PET-OMat-S (machine-learned potential) predicts that TaHf2C2Si in P3m1 (remark: without LO-TO splitting) has a top zone-centre optical mode of 646 cm⁻¹.
PBEsol gives NbZrHf2O8 in #25 ((001) in-plane biaxial strain of -0.8%) a longest Nb bond length in the first coordination shell of 2.034 Å and a strain along the (001) plane normal of 0.394 %.
PBEsol predicts that Co2TiAg in Pmm2 has a DOS near EF (about ±0.2 eV) of 0.938 states/eV per atom, an average electron speed at the Fermi level of 2.314 10⁵ m/s, a spin polarization near the Fermi level of -22.99 %, a largest atomic spin magnetic moment of 0.968 Bohr magnetons, an isotropically averaged Drude plasma energy of 3.541 eV and a ρ0λ averaged over transport directions of 11.06 10⁻¹⁶ Ω m².
GW (G0W0 from PBE) predicts that Al3BN4 in #156 has a calculated energy band gap of 6.0 eV.
PBE predicts that Nb in #229 has an average volume per atom of 18 Å3/atom. Experimentally, it has a volume of 17.98 Å³/atom (diffraction).
r2SCAN+rVV10 predicts that BAs in #194 ((0001) biaxial strain, ε∥ = +1%, ε⊥ = 0) (remark: without LO-TO splitting) has a top zone-centre optical mode of 806 cm⁻¹. In experiments on unstrained BAs (zinc blende, F-43m), the highest zone-centre phonon is 698 cm⁻¹ (single crystal, 294 K, Raman spectroscopy).
PBE gives Pd2PtTiSi4 in #6 (shear strain of +4.5% between the [010] and [001] directions) a calculated energy band gap of 0.0 eV.
r2SCAN predicts that WSnSe4 in P-6m2 has a calculated energy band gap of 0.0 eV.
SevenNet-l3i5 (machine-learned potential) gives CrSeO4 in C2/c an arithmetic mean of the Voigt and Reuss shear moduli of 12.52 GPa and an E_Hill of 28.97 GPa.
PBEsol gives sphalerite-type CdSe ((111) in-plane biaxial strain of +0.75%) an E_strained − E_unstrained of 0.666 meV/atom and a mean in-plane stress (negative in compression) of 0.634 GPa.
PBE+U predicts that Mn2KRb3O6 in #193 has a largest atomic spin magnetic moment of 3.600 Bohr magnetons.
PBE gives cubic SrCl2 a min. optical phonon freq. at Γ (imag. as negative) of 125.7 cm⁻¹, a ⟨ε∞⟩ of 2.878, a directionally averaged long-wavelength refractive index of 1.696 and a refractive index difference ne − no of 0.000. In experiments on SrCl2 (Fm-3m), the electronic permittivity is 2.72 (fluorite) and the refractive index is 1.6.
SCAN predicts that HfGeSi2O8 in #156 has a me* of 0.67 m_e.
r2SCAN gives TiTaGeSi3 in C222 (-4.5% biaxial strain in the (010) plane) an average volume per atom of 14 Å3/atom.
LDA gives GaPb in #119 a DOS near EF (about ±0.2 eV) of 0.605 states/eV per atom and an average electron speed at the Fermi level of 10.08 10⁵ m/s.
r2SCAN predicts that a two-dimensional crystal of Ge2MoCrTe6 (in-plane εxx = εyy = +2%) has an ionization potential of 5.5 eV.
r2SCAN+rVV10 gives 6H-CdI2 in #164 ((0001) in-plane biaxial strain of +1.5%) a calculated Eg (direct) of 2.713 eV. In experiments on CdI2 (P63mc), the smallest direct gap is 3.8 eV (at an unstated temperature, by optical reflectivity, on a single crystal).
PBEsol+D3(BJ)-ATM+SOC gives BiAl4As2Sb in #160 an average volume per atom of 26 Å3/atom.
rSCAN gives Fe3Co in Pmm2 (remark: doubtful: it includes the strain energy of another functional's geometry) a ΔHf of 0.6 eV atom⁻¹.
r2SCAN+D3(BJ)-ATM gives cubic BP ((001) in-plane biaxial strain of +1.5%) an E_strained − E_unstrained of 6.483 meV/atom and a mean in-plane stress (negative in compression) of 5.841 GPa.
LDA gives Ga6Ca in #221 a DOS near EF (about ±0.2 eV) of 0.245 states/eV per atom.
PBEsol predicts that NiPd2Co2Fe5 in #38 (under uniaxial strain of +1% in the [100] direction) has a magnetic moment of 1.9 μB/atom.
r2SCAN predicts that BiTiLa2O6 in #146 (remark: doubtful: it includes the strain energy of another functional's geometry) has a ΔHf of -2.9 eV atom⁻¹.
PET-OMat-S (machine-learned potential) predicts that MnCoFe2 in #10 has an average volume per atom of 11 Å3/atom.
LDA (VWN) gives Ni2Sn in P63/mmc a calculated energy band gap of 0.0 eV.
HSE06@PBE predicts that cubic PbCsBr3 in #221 (shear strain of +1.8% between the [110] and [001] directions) has a calculated energy band gap of 1.9 eV.
PBEsol gives ε-FeSi in P213 (+1% biaxial strain in the (111) plane) an E_strained − E_unstrained of 3.228 meV/atom and a mean in-plane stress (negative in compression) of 4.882 GPa.
PBE predicts that Ruddlesden–Popper Nb2SrLi2O7 in #139 has a unit-cell edge length a of 3.978 Å, a lattice parameter c of 18.32 Å, a ρ of 4.573 g/cc and a mean distance to the closest neighbouring atom of 2.045 Å. Experiment gives it a = 3.958, c = 18.011 Å (diffraction).
PET-OMat-S (machine-learned potential) predicts that TiCdCu2Te4 in #121 has a ΔHf of -0.3 eV atom⁻¹.
revPBE+D3(BJ) predicts that trigonal Se in #154 has an energy relative to the P3121 phase of 0.00 meV/atom.
PBEsol gives NbBiK2O6 in #225 (remark: doubtful) a calculated Eg (direct) of 0.492 eV.
PBE gives SnPbZr2O6 in Pmm2 a me* of 0.36 m_e.